With PET-MAD-S 1.6 (machine-learned potential), we obtain for SrMoS3 (Pm-3m) a min. optical phonon freq. at Γ (imag. as negative) of -27.95 1/cm.
With DFT-LDA, we obtain for Y$_{2}$TaCo$_{2}$ (Immm, No. 71) an electronic DOS in a window of about ±0.2 eV centered on the Fermi energy of 0.954 states/eV per atom.
Calculations on ordered InP$_{0.375}$Sb$_{0.625}$ (Cm, No. 8) (Cm chemical order, 54% hetero-pairs) with PET-OMat-S (machine-learned potential) yield a min. optical phonon freq. at Γ (imag. as negative) of 32.82 1/cm.
Calculations on PbZrSi2O7 (C2) with DD-r²SCANH yield a theoretical E$_{g}$ of 5.93 eV.
With MACE-MPA-0+D3(BJ) (machine-learned potential), we obtain for C18H10Cl2O2Se2 (P-1) (at 4 GPa) an average volume per atom of 10.1 Å³ per atom.
Calculations on Mg$_{2}$ZnSe$_{2}$Te (Cmc2$_{1}$, No. 36) with HSE06 hybrid DFT yield a CBM effective mass of 0.17 m0.
Calculations on ordered Mo$_{0.5}$W$_{2.5}$Ta (Pm, No. 6) with HSE06 hybrid DFT yield an E$_{f}$ of -0.08 eV/atom.
Calculations on Hg$_{2}$ZnSeTe$_{2}$ (P3m1, No. 156) (under 4 GPa) with TASK yield a median energy of optical transitions of 4.105 eV.
Calculations on Sb$_{2}$O$_{3}$ (Cmcm, No. 63) with rev-vdW-DF2 yield an E$_{f}$ of -1.21 eV/atom. Experiment gives Sb4O6 (solid I) a formation enthalpy of -1417.1 kJ/mol, or -1.4687 eV/atom (298 K).
With r2SCAN meta-GGA, we obtain for SrPdSb2O6 (R3) (on the lattice of SrPdBi2O6) a CBM effective mass of 1.13 m0.
Calculations on Ag$_{3}$TlZrS$_{4}$ (P-43m, No. 215) (cell parameters taken from Ag$_{3}$TlTiS$_{4}$) with DFT (PBEsol) yield a hole effective mass m$_{h}$* harmonically averaged over directions of 0.712 m0, an elastic stiffness coefficient c$_{11}$ of 84.98 GPa, an elastic stiffness coefficient c$_{12}$ of 40.99 GPa and an elastic stiffness coefficient c$_{44}$ of -3.54 GPa.
Calculations on UPd2Si2 (I4/mmm) (+1.2% biaxial strain in the (001) plane) with r2SCAN meta-GGA yield an average volume per atom of 17.4 Å³ per atom. As measured, unstrained UPd2Si2 (I4/mmm) has a volume of 17.67 Å³/atom (diffraction).
Calculations on TiRhCoGa (F-43m) with revTPSS (remark: not the ground state) yield a theoretical E$_{g}$ of 0.00 eV.
With DFT (PBEsol), we obtain for ordered Si$_{0.75}$Ge$_{0.25}$C (P3m1, No. 156) an average volume per atom of 10.7 Å³ per atom.
Calculations on BaCuZn2 (Cmcm) (+0.75% uniaxial strain along [100]) with PET-OMat-S (machine-learned potential) yield an average volume per atom of 23.4 Å³ per atom.
Calculations on MgInSnSb (P4mm, No. 99) (cell parameters taken from MgInSnBi) with r2SCAN meta-GGA yield a ⟨v$_{F}$⟩ of 9.558 10⁵ m/s.